vdW-DF2 run on Hf(MeCp)2Me(OMe) adsorbed on bare Ru(0001), coverage 0.63 per nm², reacted: split into HfC13H17O (on Ru) and CH3 (on Ru), 1 Hf-C bond opened (remark: the same calculation in r2SCAN+rVV10 missed its lab check; other products may be lower) finished: reaction energy for chemisorption from the gas, with reaction at the surface (negative = exothermic) = -1.06 eV
PBE0-D3(BJ) run on gas-phase reaction Zr(MeCp)2Me(OMe) + NH3 → Zr(MeCp)Me(NH2)(OMe) + MeCpH (remark: not checked against measurements; the barrier from the reactants' complex may be much higher) finished: HTS − ΣH(separated reactants) at 298 K, one step = 127.6 kJ mol⁻¹, Eyring activation entropy of one step at 298 K and 1 bar, with separated reactants as reference = -145 J/(mol K)
a collision-limit estimate on ωB97M-V//PBE0-D3(BJ) run on gas-phase reaction ZrF4(thf) → ZrF4 + THF, thf: tetrahydrofuran (remark: not checked against measurements) finished: log10 k∞ (s⁻¹), upper bound, 200 °C = 6.9, log10 k∞ (s⁻¹), upper bound, 300 °C = 8.7, log10 k∞ (s⁻¹), upper bound, 400 °C = 10.0
rev-vdW-DF2 run on Pd7P3 in R-3 finished: volume per atom = 14.8 Å³ per atom; vs experiment: Pd7P3 (R3): volume = 14.60 Å³/atom (diffraction)
DFT (r2SCAN) run on Si-doped wurtzite Al₀.₇₅Sc₀.₂₅N with Si on 6.25% of cation sites and charge-compensating vacancies on 2.08% of cation sites, (0001) film, -3% biaxial strain, one Al₃₂Sc₁₂Si₃N₄₈ SQS, single-domain (remark: the same calculation in r2SCAN+rVV10 missed its lab check) finished: clamped-film piezoelectric coefficient d33,f along the film normal = 4.28 pm/V
DFT (LDA) run on Zr-substituted perovskite SrTiO₃ (1 Zr on Ti sites per 4 formula units), P1 phase, (001) film epitaxially constrained to the SrRuO₃ lattice, pseudocubic axes a ≤ b, single domain at constant strain and 0 K (remark: the same calculation in r2SCAN+rVV10 missed its lab check; functionals give different space groups; for one orientation of the dopants; the cell is polar, so this may be a frozen ferroelectric's response; omits the quantum motion that keeps real SrTiO3 non-polar) finished: average static permittivity ⟨εs⟩ = 156, through-thickness static relative permittivity = 45.4, εa(0) = 211, static κ along the b axis = 212, εc(0) = 45.4
DD-r²SCAN run on 4H-SiC, Cu replacing Si, hexagonal Si site, spin moment 2 μB in charge state +1 and 3 μB in charge state 0 (remark: the spin is unsure) finished: mass-weighted structural difference ΔQ = (Σ mi ΔR_i²)^½ between charge states +1 and 0 = 0.55 amu^½ Å, maximum atomic displacement between charge states +1 and 0 = 0.03 Å
r²SCAN+rVV10//rev-vdW-DF2 run on reaction AlH3(N(CH3)3)* → AlH2(N(CH3)3)* + H* on Al-terminated θ-CuAl2(001) precovered with 21.9 Cu per nm², A = 1.46 nm² (remark: the same calculation in rev-vdW-DF2 missed its lab check on clean surfaces' barriers; the layer has a lower arrangement that the search missed; the barrier may be far too high, as the path may not begin at the reactant's lowest pose; the surface itself rearranges; counts from the reactant's rearranged layer; the top may be too high, as its layer is in a higher form than the reactant's; the layer is metastable; the top lies below the separated reactants or products) finished: transition-state energy relative to the gas-phase reactant = -3.25 eV, ΔETS relative to the clean surface (gas-phase reference for both) = -1.89 eV
r²SCAN+rVV10 run on amorphous Si₃N₄ surface with 4.3 NH₂ nm⁻² and 4.3 NH nm⁻², reaction Mo(CO)6 → MoC6O6(NH2)* (in which the surface's Si-N bond parts, with what it took from the surface in brackets) at a full inhibitor layer of HCOOH (bound by HCOOH + NH2* → CHO2* + NH3; 4.3 per nm²), less one molecule per cell,, supercell area of 1.16 nm² (remark: an unconfirmed saddle; one patch of a glass that a learned potential made; the slab has a lower form) finished: atoms-in-molecules (AIM) charge of the reacting Si atom at the transition state = 3.18 e, atoms-in-molecules (AIM) charge of the reacting N atom at the transition state = -1.72 e, atoms-in-molecules (AIM) charge of the reacting C atom at the transition state = 0.92 e, atoms-in-molecules (AIM) charge of the reacting O atom at the transition state = -1.30 e
DFT (r2SCAN) run on amorphous In-Ga-Zn oxide (In:Ga:Zn = 1:2:1), Zn atom (bonded to 4 O; 3.56 Å from the defect) at interstitial H (charge -1; as H on metal; nearest metals In at 1.8 Å, Ga at 2.2 Å, Ga at 2.7 Å, Zn at 3.1 Å and In at 3.1 Å) (remark: not checked against measurements; a learned potential made the glass; usually not the lowest form at this charge; without the cell's charged background, about 0.2 eV higher per unit of positive charge; with the core hole its sign may differ) finished: initial-state zinc 1s core-electron binding energy minus its mean value in the film without defects = -0.20 eV, Zn 1s binding energy shift in the initial-state approximation, relative to the same atom without the defect = -0.19 eV
HSE06 on r²SCAN+rVV10 geometries run on freestanding (101)-oriented Hf₀.₅Zr₀.₅O₂ thin film 6 cation layers thick, cut from the ferroelectric orthorhombic Pca2_1 phase, polarization along the c axis, alternating Hf/Zr layers, OH⁻ added to the positive side and H⁺ to the negative side, 1 of each per 37 Å² surface cell (remark: not checked against measurements; sensitive to the arrangement of H; the k-mesh can miss a band edge) finished: electron affinity from the bulk CBM at the positive polar surface = 1.36 eV, χ (bulk CBM, P⁻ surface) = 1.27 eV
DFT (r2SCAN) run on amorphous indium-zinc oxide (1:3 In:Zn), O atom (bonded to 1 In and 3 Zn; 3.85 Å from the defect) at interstitial H (charge -1; as a hydroxyl; nearest metals Zn at 2.4 Å, Zn at 2.5 Å, Zn at 2.6 Å, Zn at 2.6 Å and Zn at 2.7 Å) (remark: not checked against measurements; a learned potential made the glass; it may ionize in a larger cell; metals trap two of the electrons, and in HSE06 such forms are almost never as stable as charge +1; without the cell's charged background, about 0.2 eV higher per unit of positive charge; with the core hole its sign may differ) finished: initial-state oxygen 1s core-electron binding energy minus its mean value in the film without defects = 0.57 eV, O 1s binding energy shift in the initial-state approximation, relative to the same atom without the defect = 0.03 eV
hybrid DFT (HSE06) run on α-quartz SiO₂ in P3₂21, Tc replacing Si, charge +2, spin 1/2, about C2 symmetry, nucleus: Si with 4 O at 1.58 to 1.74 Å, 3.28 Å from the atom with the most spin, mean of 2 alike (remark: the isotropic part lacks core polarization) finished: isotropic hyperfine constant a(²⁹Si) = -2.84 MHz, b(²⁹Si) (A∥ = a + 2b) = -0.90 MHz
rev-vdW-DF2 run on reaction MoCp(CO)2(NO)* → Mo(CO)2(NO)* + (Cp)* on Mo(110) precovered with 1.1 (Cp) per nm², A = 1.75 nm² (remark: this method missed its lab check on clean surfaces' barriers; DFT didn't follow the whole path; the clean surface's value is doubtful) finished: ΔETS relative to the clean surface (gas-phase reference for both) = -0.15 eV
PBEsol+SOC + Boltzmann transport run on I4/mmm Pt2Si(112) with one adsorbed C atom per cell, 137 Å² surface cell (remark: the same calculation in r2SCAN missed its lab check on pure metals) finished: diffusivity of surface scattering, 1 - p (0 if perfectly specular) = 0.840, thickness-normalized surface resistivity contribution, Δρ·t per surface, thick film, current-direction average = 26.16 μΩ cm nm, excess resistivity × film thickness per surface, thick-film limit, for current flow along [111̄] = 22.45 μΩ cm nm, excess resistivity × film thickness per surface, thick-film limit, for current flow along [11̄0] = 29.88 μΩ cm nm, defect cross-section for diffuse scattering = 3.7 Å², increase in ρt over the clean surface, normalized to 1 defect per nm² = 1.15 μΩ cm nm
CCSD(T)//ωB97X-D3(BJ) run on appearance of F⁺ from gaseous MoF₂(NH₂) under electron impact (co-products: MoF(NH₂) + 2 e⁻) (remark: not checked against measurements) finished: thermochemical threshold Eth(0 K) = 22.79 eV